When orthorhombic ordered Zr0.75Hf0.25O2 (space group Pmm2) (uniaxial [001] strain of +2%) is calculated with DFT (r2SCAN), the V/N is 11.4 Å³/atom.
When rhombohedral AuFe3Si6 (space group R-3m) is calculated with DFT (PBE), the V/N is 13.9 Å³/atom.
When rhombohedral Mo2N (space group R-3m) is calculated with PET-OMAD-S (machine-learned potential), the V/N is 11.6 Å³/atom. Experimentally, Mo2N (I41/amd) has a volume of 11.76 Å³/atom (diffraction).
We ran PET-OMat-S (machine-learned potential) on tetragonal MgMoO6Pb2 (space group I4/m) (biaxial ε∥ = -1%, (001) plane) and found that its V/N is 12.9 Å³/atom.
When monoclinic ordered Hf0.5Zr0.5O2 (space group Pc) (biaxial ε∥ = +2%, (010) plane) is calculated with DFT (PBEsol), the V/N is 11.3 Å³/atom.
We ran PBE+D3(BJ) on LaTe2 (space group Pmmn) and found that its V/N is 30.9 Å³/atom. In experiments on LaTe2 (P4/nmm), the volume is 31.74 Å³/atom (diffraction).
When orthorhombic ordered PbHf0.5Ti0.5O3 (space group Pmm2) is calculated with MACE-MPA-0 (machine-learned potential), the V/N is 14.0 Å³/atom.
When cubic AsTe (space group Fm-3m) is calculated with DFT (r2SCAN), the V/N is 25.7 Å³/atom.
We ran DFT (PBEsol) on beta-tridymite O2Si and found that its V/N is 17.1 Å³/atom. In experiments on O2Si (P63/mmc), the volume is 15.23 Å³/atom (diffraction).
We ran rVV10 on orthorhombic LaO6Pb2Ta (space group Pmm2) and found that its V/N is 17.7 Å³/atom.
When Pb2ZrTiO6 (space group Imm2) is calculated with MACE-MPA-0 (machine-learned potential), the V/N is 14.1 Å³/atom.
When VMoSi4 (space group F222) is calculated with MACE-MPA-0 (machine-learned potential), the V/N is 13.0 Å³/atom.
When hexagonal LaPt5 (space group P6/mmm) (biaxial ε∥ = +1.5%, (0001) plane) is calculated with SevenNet-l3i5 (machine-learned potential), the V/N is 19.5 Å³/atom. Measurements on unstrained LaPt5 (P6/mmm) find a volume of 18.42 Å³/atom (diffraction).
When triclinic ordered ZnS0.5Se0.25Te0.25 (space group P1) (P1 ordered phase, 54% dissimilar pairs) is calculated with Stillinger-Weber (force field), the V/N is 22.9 Å³/atom.
When rhombohedral ordered Ba0.5Sr0.5TiO3 (space group R3m) (biaxial ε∥ = -2.4%, (0001) plane) is calculated with DFT (PBE), the V/N is 12.4 Å³/atom.
When hexagonal Al7Co (space group P-6m2) is calculated with DFT (PBEsol), the V/N is 15.2 Å³/atom.